Computed values

PdAuNiSn<sub>2</sub> (space group P3m1), +1% (10-10) biaxial strain
functional: BLYP
density of states N(E) averaged over approximately E<sub>F</sub> ± 0.2 eV: 0.397 states/eV per atom

Co2FeSi (space group Fm-3m), -1.2% uniaxial strain along [001]
functional: OFR2
density of states N(E) averaged over approximately E<sub>F</sub> ± 0.2 eV: 0.756 states/eV per atom
mean Fermi velocity ⟨v<sub>F</sub>⟩: 2.947 10⁵ m/s
spin polarization around the Fermi energy: -56.65 %
highest spin magnetic moment among all atomic sites: 2.870 μ_B
elastic strain energy: 0.935 meV/atom
uniaxial stress σ (positive in tension): -2.075 GPa
experiment: unstrained Co2FeSi (L2_1 full Heusler, Fm-3m): ordered moment = 2.6 μB (for Fe, 300 K, XMCD at L2)

Mo2Ti3Mn (space group R-3m)
functional: r²SCAN+rVV10
density of states N(E) averaged over approximately E<sub>F</sub> ± 0.2 eV: 0.927 states/eV per atom

CaIrGa<sub>3</sub> (space group I4mm), same cell size and shape as CaIrSn<sub>3</sub>
functional: r2SCAN meta-GGA
remark: doubtful: a control may not isolate what it is meant to, or may not be quite as described
density of states N(E) averaged over approximately E<sub>F</sub> ± 0.2 eV: 0.470 states/eV per atom
direction-averaged Drude plasma frequency: 3.026 eV
ħω_p,ab: 2.591 eV
ω<sub>p</sub> ∥ c: 3.747 eV
direction-averaged resistivity scaling figure of merit (ρ<sub>0λ</sub>): 26.88 10⁻¹⁶ Ω m²
ab-plane ρ × λ: 36.00 10⁻¹⁶ Ω m²

CuSbTe (space group Pmn2<sub>1</sub>), same cell size and shape as NiSbTe
functional: AM05
density of states N(E) averaged over approximately E<sub>F</sub> ± 0.2 eV: 0.389 states/eV per atom

white tin (tin), +2.4% (100) biaxial strain
functional: MS1
density of states N(E) averaged over approximately E<sub>F</sub> ± 0.2 eV: 0.459 states/eV per atom
mean Fermi velocity ⟨v<sub>F</sub>⟩: 13.24 10⁵ m/s
elastic strain energy: -2.065 meV/atom
average in-plane stress (tensile positive): 0.397 GPa

PtPd<sub>5</sub>As (space group P4/mmm)
functional: MS-B86bl
density of states N(E) averaged over approximately E<sub>F</sub> ± 0.2 eV: 0.674 states/eV per atom

cadmium selenide (space group Fm-3m)
functional: vdW-DF3-opt1
density of states N(E) averaged over approximately E<sub>F</sub> ± 0.2 eV: 0.337 states/eV per atom
mean Fermi velocity ⟨v<sub>F</sub>⟩: 4.206 10⁵ m/s

MgYPt<sub>4</sub> (space group F-43m)
functional: DFT-LDA
density of states N(E) averaged over approximately E<sub>F</sub> ± 0.2 eV: 0.426 states/eV per atom

PbGe<sub>5</sub> (space group P3m1)
functional: r2SCAN meta-GGA
density of states N(E) averaged over approximately E<sub>F</sub> ± 0.2 eV: 0.098 states/eV per atom

NbTa<sub>2</sub>Mo<sub>5</sub> (space group I4/mmm)
functional: WC
density of states N(E) averaged over approximately E<sub>F</sub> ± 0.2 eV: 0.506 states/eV per atom

SnPb3C2Ge2 (space group Pmm2), +0.8% biaxial strain in the (001) plane
functional: rMS-RPBEl
density of states N(E) averaged over approximately E<sub>F</sub> ± 0.2 eV: 0.273 states/eV per atom

beta-iron monoboride
functional: OFR2
density of states N(E) averaged over approximately E<sub>F</sub> ± 0.2 eV: 0.817 states/eV per atom
spin polarization around the Fermi energy: -40.87 %
highest spin magnetic moment among all atomic sites: 1.509 μ_B
experiment: ordered moment = 1.1 μB (for Fe, 4 K, magnetisation)

CuSn2 (space group Fm-3m)
functional: HSE06 hybrid DFT
remark: doubtful
density of states N(E) averaged over approximately E<sub>F</sub> ± 0.2 eV: 0.458 states/eV per atom
mean Fermi velocity ⟨v<sub>F</sub>⟩: 11.77 10⁵ m/s

PtSn (space group P6<sub>3</sub>/mmc), same cell size and shape as TiSn
functional: LAK
density of states N(E) averaged over approximately E<sub>F</sub> ± 0.2 eV: 0.406 states/eV per atom
mean Fermi velocity ⟨v<sub>F</sub>⟩: 9.152 10⁵ m/s

BaMnGa<sub>2</sub>Ge (space group P4/mmm), +1.2% (100) biaxial strain
functional: r2SCAN meta-GGA
density of states N(E) averaged over approximately E<sub>F</sub> ± 0.2 eV: 0.410 states/eV per atom
elastic strain energy: 3.931 meV/atom
average in-plane stress (tensile positive): 2.431 GPa

IrSi<sub>2</sub> (space group I4/mcm)
functional: OFR2
density of states N(E) averaged over approximately E<sub>F</sub> ± 0.2 eV: 0.289 states/eV per atom

CoPdNi4 (space group P3m1), -1.2% uniaxial strain along [11-20]
functional: DFT-LDA
density of states N(E) averaged over approximately E<sub>F</sub> ± 0.2 eV: 1.486 states/eV per atom
spin polarization around the Fermi energy: -73.42 %
highest spin magnetic moment among all atomic sites: 1.668 μ_B

V<sub>2</sub>Ta<sub>3</sub> (space group R-3m)
functional: HSE06 hybrid DFT
density of states N(E) averaged over approximately E<sub>F</sub> ± 0.2 eV: 0.958 states/eV per atom
Voigt–Reuss–Hill shear modulus: 54.33 GPa
aggregate Young's modulus Y (VRH): 149.4 GPa
elastic stiffness coefficient c<sub>11</sub>: 259.4 GPa
elastic stiffness coefficient c<sub>12</sub>: 163.7 GPa
elastic stiffness coefficient c<sub>13</sub>: 164.5 GPa

HfIr<sub>2</sub> (space group Cmmm)
functional: DFT (PBEsol)
density of states N(E) averaged over approximately E<sub>F</sub> ± 0.2 eV: 0.596 states/eV per atom
Voigt–Reuss–Hill shear modulus: 133.5 GPa
aggregate Young's modulus Y (VRH): 343.8 GPa
VRH Poisson's ratio: 0.288
longitudinal sound speed in the polycrystalline material: 4.753 km/s
aggregate shear-wave velocity V<sub>S</sub>: 2.595 km/s

Au<sub>2</sub>Al (space group P-62m)
functional: r²SCAN-L
density of states N(E) averaged over approximately E<sub>F</sub> ± 0.2 eV: 0.313 states/eV per atom

C38-type manganese aluminum germanide, 10 GPa
functional: DFT-LDA
density of states N(E) averaged over approximately E<sub>F</sub> ± 0.2 eV: 0.597 states/eV per atom
spin polarization around the Fermi energy: -34.91 %
highest spin magnetic moment among all atomic sites: 1.840 μ_B
experiment: MnAlGe (P4/nmm) at ambient pressure: ordered moment = 1.4 μB (powder, for Mn, neutron diffraction)

Ba2PdGe (space group R3m)
functional: optB86b-vdW
density of states N(E) averaged over approximately E<sub>F</sub> ± 0.2 eV: 0.639 states/eV per atom
mean Fermi velocity ⟨v<sub>F</sub>⟩: 3.164 10⁵ m/s

BaCoIn<sub>3</sub> (space group Pm-3m)
functional: DFT (PBEsol)
remark: doubtful
density of states N(E) averaged over approximately E<sub>F</sub> ± 0.2 eV: 0.551 states/eV per atom